First-principles data

Formula, Symmetry, Case, Functional, Formation energy [eV/atom], expt.
tetragonal AlCsF4, "I4_1/a, tetragonal", -, r²SCAN+rVV10, -3.60, -
hexagonal GaCdGd, "P-62m, hexagonal", -, DFT (r2SCAN), -0.57, -
β-K2Te2, "P6_3/mmc, hexagonal", -, r²SCAN+rVV10, -1.00, -
monoclinic Cr2Al2Bi2O9, "P2, monoclinic", -, DFT (r2SCAN), -2.28, -
orthorhombic V2NbO6, "Pmn2_1, orthorhombic", -, PBE+U, -2.68, -
rhombohedral Mn2CoNiO6, "R3, rhombohedral", -, r²SCAN+U, -1.67, -
trigonal Pb2K2Si2O7, "P-3, trigonal", -, DFT (PBE), -2.12, -
hexagonal SnRa2K4As4, "P6_3cm, hexagonal", -, r²SCAN+rVV10, -0.81, -
rhombohedral ZrMnCl6, "R-3, rhombohedral", -, r²SCAN+U, -1.86, -
HgPd(CN)2, I4/mmm, -, DFT (LDA), 0.53, -
hexagonal Au3CsS2, "P6_3/mmc, hexagonal", -, HSEsol, -0.47, -
hexagonal ReMgC2, "P6_3/mmc, hexagonal", -, DFT (r2SCAN), 0.29, -
tetragonal Al2Os4EuSi2, "I4/mmm, tetragonal", -, DFT (r2SCAN), -0.44, -
orthorhombic HgPbTl2Te4, "C222, orthorhombic", -, r²SCAN+rVV10, -0.16, -
orthorhombic AuBa2Br2F3, "Cmme, orthorhombic", spin-paired calculation, DFT (r2SCAN), -2.88, -
cubic K3As, "Fm-3m, cubic", -, r²SCAN+rVV10, -0.45, "K3As (P63/mmc): formation enthalpy -190 kJ/mol (298 K, thermochemical tables)"